Simulation summary

* MnFeGa2F10 (C2/m), +3% biaxial strain in the (001) plane: r2SCAN net spin moment 0.64 μ_B/atom
* NiZr2O5 (Cmcm): r2SCAN net spin moment 0.00 μ_B/atom
* Sr2Fe2O5 (P4/mmm), spins alternating (100) planes: PBE net spin moment 0.15 μ_B/atom
* TiCrO3 (R3c): LDA net spin moment 0.40 μ_B/atom
* Fe2Co2Ni (R3m), -1.5% uniaxial strain along [11-20]: PBEsol net spin moment 1.71 μ_B/atom
* β-MnO2 (P42/mnm), +6.75% shear strain between [100] and [001]: PBEsol net spin moment 0.00 μ_B/atom
* L21 MnCo2Si, on the lattice of MnCo2Ge: PBE net spin moment 1.25 μ_B/atom [observed: MnCo2Si (Fm-3m): net moment = 1.24 μB/atom (at 5 K, by SQUID magnetometry, on a polycrystal)]
* CdGeFe2O5 (P21/m): PBE+U net spin moment 0.00 μ_B/atom